DFT (r2SCAN) predicts that In7NAs6 (space group R3, No. 146) has a ρ_calc of 5.747 g/cc, a mean nearest-neighbour distance of 2.476 Å, a unit cell dimension a of 11.10 Å, a lattice parameter c of 10.30 Å and an In-site bond distance averaged over the first neighbor shell of 2.522 Å.
hybrid DFT (HSE06) gives AgNO3 (space group R-3c, No. 167) a ρ_calc of 4.045 g/cc, a mean nearest-neighbour distance of 1.497 Å, a unit cell dimension a of 5.224 Å, a lattice parameter c of 17.70 Å and an average nearest-neighbor distance at the 6-coordinate Ag site of 2.515 Å. Experiment gives it a = 5.168, c = 16.903 Å (calcite type, 423 K). Experiment gives AgNO3 (Pbca) a density of 4.35 g/cm³ (298 K).
DFT (r2SCAN) predicts that YLu3Co4C4 (space group I-42m, No. 121) has a ρ_calc of 8.611 g/cc, a mean nearest-neighbour distance of 2.017 Å, a unit cell dimension a of 5.095 Å, a lattice parameter c of 13.34 Å, an avg. distance from Y to its 4 NNs of 2.490 Å and an avg. distance from Lu to its 4 NNs of 2.443 Å.
DFT (r2SCAN) predicts that SrCdO2 (space group P4/mmm, No. 123) has a ρ_calc of 6.136 g/cc, a mean nearest-neighbour distance of 2.309 Å, a unit cell dimension a of 4.332 Å, a lattice parameter c of 3.347 Å and an average nearest-neighbor distance at the 4-coordinate Cd site of 2.166 Å.
DFT (r2SCAN) predicts that MoCu3Al2 (space group P4/mmm, No. 123) has a ρ_calc of 7.249 g/cc, a mean nearest-neighbour distance of 2.546 Å, a unit cell dimension a of 2.785 Å, a lattice parameter c of 10.06 Å and a Cu-site bond distance averaged over the first neighbor shell of 2.706 Å.
DFT (r2SCAN) predicts that SrMg6Al2 (space group P4/mmm, No. 123) has a ρ_calc of 2.177 g/cc, a mean nearest-neighbour distance of 2.937 Å, a unit cell dimension a of 4.617 Å, a lattice parameter c of 10.28 Å and an average nearest-neighbor distance at the 16-coordinate Sr site of 3.631 Å.
DFT (r2SCAN) gives ZrVSn (space group P4/nmm) a ρ_calc of 7.394 g/cc, a mean nearest-neighbour distance of 2.789 Å, a unit cell dimension a of 3.894 Å, a lattice parameter c of 7.728 Å and an average nearest-neighbor distance at the 9-coordinate Sn site of 2.835 Å.
DFT (r2SCAN) gives BaSrCd2Zn2 (space group P-3m1, No. 164) a ρ_calc of 5.492 g/cc, a mean nearest-neighbour distance of 3.039 Å, a unit cell dimension a of 4.833 Å, a lattice parameter c of 8.677 Å and an average nearest-neighbor distance at the 3-coordinate Cd site of 2.790 Å.
hybrid DFT (HSE06) gives ZnGa2Te2Se2 (space group C2) a ρ_calc of 5.275 g/cc, a mean nearest-neighbour distance of 2.502 Å, a unit cell dimension a of 8.128 Å, a unit cell dimension b of 11.35 Å, a lattice parameter c of 5.827 Å and a β angle of the conventional unit cell of 133.6 degrees.
DFT (r2SCAN) gives TaWRu3Co3 (space group P4mm, No. 99) a ρ_calc of 13.54 g/cc, a mean nearest-neighbour distance of 2.585 Å, a unit cell dimension a of 3.736 Å, a lattice parameter c of 7.423 Å and an average nearest-neighbor distance at the 12-coordinate W site of 2.642 Å.
DFT (r2SCAN) predicts that AgCu2InSe4 (space group I-42m) has a ρ_calc of 5.826 g/cc, a mean nearest-neighbour distance of 2.441 Å, a unit cell dimension a of 5.764 Å, a lattice parameter c of 11.42 Å and an average nearest-neighbor distance at the 4-coordinate Cu site of 2.389 Å.
DFT (r2SCAN) predicts that CsInS2 (space group R-3m, No. 166) has a ρ_calc of 4.787 g/cc, a mean nearest-neighbour distance of 2.873 Å, a unit cell dimension a of 3.956 Å, a lattice parameter c of 23.95 Å and an average nearest-neighbor distance at the 6-coordinate In site of 2.681 Å.
DFT (r2SCAN) predicts that AuIn (space group P4/nmm, No. 129) (remark: doubtful) has a ρ_calc of 11.83 g/cc.
hybrid DFT (HSE06) gives Cs2PbClBr5 (space group I4mm, No. 107) a ρ_calc of 4.335 g/cc, a mean nearest-neighbour distance of 2.942 Å, a unit cell dimension a of 7.867 Å, a lattice parameter c of 11.24 Å and an average nearest-neighbor distance at the 6-coordinate Pb site of 2.676 Å.
DFT (r2SCAN) gives W4Nb2C3Si3 (space group P3m1, No. 156) a ρ_calc of 11.15 g/cc, a mean nearest-neighbour distance of 2.344 Å, a unit cell dimension a of 3.000 Å, a lattice parameter c of 19.89 Å and an average nearest-neighbor distance at the 6-coordinate Nb site of 2.459 Å.
DFT (r2SCAN) predicts that MgCdZn2S4 (space group Amm2, No. 38) has a ρ_calc of 3.601 g/cc, a mean nearest-neighbour distance of 2.373 Å, a unit cell dimension a of 3.959 Å, a unit cell dimension b of 9.389 Å, a lattice parameter c of 9.817 Å and an average nearest-neighbor distance at the 4-coordinate S site of 2.421 Å.
DFT (r2SCAN) predicts that W2IrPt (space group Pmmm, No. 47) has a ρ_calc of 20.79 g/cc, a mean nearest-neighbour distance of 2.693 Å, a unit cell dimension a of 2.735 Å, a unit cell dimension b of 4.024 Å, a lattice parameter c of 5.479 Å and a minimum W–neighbor distance d_min of 2.651 Å.
DFT (r2SCAN) gives Pt2Pd2Hg (space group Immm, No. 71) a ρ_calc of 16.64 g/cc, a mean nearest-neighbour distance of 2.731 Å, a unit cell dimension a of 2.839 Å, a unit cell dimension b of 4.043 Å, a lattice parameter c of 13.97 Å and an average nearest-neighbor distance at the 12-coordinate Hg site of 2.853 Å.
DFT (r2SCAN) gives TaTiW6 (space group P4/mmm, No. 123) a ρ_calc of 17.24 g/cc, a mean nearest-neighbour distance of 2.749 Å, a unit cell dimension a of 4.491 Å, a lattice parameter c of 6.358 Å and an average nearest-neighbor distance at the 8-coordinate Ti site of 2.746 Å.
DFT (r2SCAN) predicts that Zn2Hg4STe5 (space group P3m1) has a ρ_calc of 7.050 g/cc, a mean nearest-neighbour distance of 2.676 Å, a unit cell dimension a of 4.459 Å, a lattice parameter c of 21.93 Å and an average nearest-neighbor distance at the 4-coordinate Zn site of 2.647 Å.
DFT (r2SCAN) predicts that VMnGa (space group I4mm, No. 107) has a ρ_calc of 7.777 g/cc, a mean nearest-neighbour distance of 2.459 Å, a unit cell dimension a of 2.967 Å, a lattice parameter c of 8.520 Å and an average nearest-neighbor distance at the 14-coordinate Ga site of 2.725 Å.
DFT (r2SCAN) gives Ti4IrPt3Ge4 (space group P-43m, No. 215) a ρ_calc of 9.944 g/cc, a mean nearest-neighbour distance of 2.558 Å, a unit cell dimension a of 5.947 Å, an avg. distance from Pt to its 8 NNs of 2.583 Å and an avg. distance from Ir to its 8 NNs of 2.550 Å.
DFT (r2SCAN) predicts that VPt2Al (space group Fm-3m, No. 225) has a ρ_calc of 13.11 g/cc, a mean nearest-neighbour distance of 2.680 Å, a unit cell dimension a of 6.190 Å and an average nearest-neighbor distance at the 8-coordinate Pt site of 2.680 Å.
DFT (r2SCAN) gives Au2InGaTe4 (space group I-42m) a ρ_calc of 7.125 g/cc, a mean nearest-neighbour distance of 2.707 Å, a unit cell dimension a of 6.326 Å, a lattice parameter c of 12.69 Å and an average nearest-neighbor distance at the 4-coordinate Au site of 2.726 Å.
DFT (r2SCAN) predicts that Zn7Rh (space group Fm-3m) has a ρ_calc of 8.488 g/cc, a mean nearest-neighbour distance of 2.686 Å, a unit cell dimension a of 7.598 Å and an average nearest-neighbor distance at the 12-coordinate Zn site of 2.686 Å.
DFT (r2SCAN) gives LaCuSb2 (space group P4/nmm, No. 129) a ρ_calc of 7.362 g/cc, a mean nearest-neighbour distance of 2.921 Å, a unit cell dimension a of 4.360 Å, a lattice parameter c of 10.59 Å and an average nearest-neighbor distance at the 4-coordinate Cu site of 2.660 Å. Experimentally, it has a = 4.367, c = 10.373 Å (295 K, powder XRD with Si standard).
DFT (r2SCAN) predicts that Ag6In (space group C2/m, No. 12) has a ρ_calc of 10.10 g/cc, a mean nearest-neighbour distance of 2.895 Å, a unit cell dimension a of 9.221 Å, a unit cell dimension b of 4.173 Å, a lattice parameter c of 6.584 Å and a β angle of the conventional unit cell of 98.49 degrees.
DFT (PBEsol) predicts that NdGeBi (space group Cmcm, No. 63) has a ρ_calc of 9.059 g/cc, a mean nearest-neighbour distance of 2.958 Å, a unit cell dimension a of 4.551 Å, a unit cell dimension b of 16.52 Å, a lattice parameter c of 4.152 Å and an average nearest-neighbor distance at the 12-coordinate Nd site of 3.348 Å.
r2SCAN+D3(BJ) gives TaNbPt2S6Se2 (space group Cm, No. 8) a ρ_calc of 7.174 g/cc, a mean nearest-neighbour distance of 2.416 Å, a unit cell dimension a of 11.41 Å, a unit cell dimension b of 6.955 Å, a lattice parameter c of 8.172 Å and a β angle of the conventional unit cell of 133.6 degrees.
DFT (r2SCAN) gives LaNi4Ga (space group Cmmm, No. 65) a ρ_calc of 8.427 g/cc, a mean nearest-neighbour distance of 2.531 Å, a unit cell dimension a of 5.118 Å, a unit cell dimension b of 8.485 Å, a lattice parameter c of 4.024 Å and an average nearest-neighbor distance at the 8-coordinate Ga site of 2.477 Å.
DFT (r2SCAN) predicts that ZnCdSn2P3As (space group P1, No. 1) has a ρ_calc of 4.904 g/cc, a mean nearest-neighbour distance of 2.458 Å, a unit cell dimension a of 5.824 Å, a unit cell dimension b of 5.843 Å, a lattice parameter c of 7.106 Å and an average nearest-neighbor distance at the 4-coordinate Sn site of 2.550 Å.
DFT (r2SCAN) predicts that RhAl3 (space group Pm-3n, No. 223) has a ρ_calc of 5.281 g/cc, a mean nearest-neighbour distance of 2.508 Å, a unit cell dimension a of 4.872 Å and an average nearest-neighbor distance at the 12-coordinate Rh site of 2.723 Å.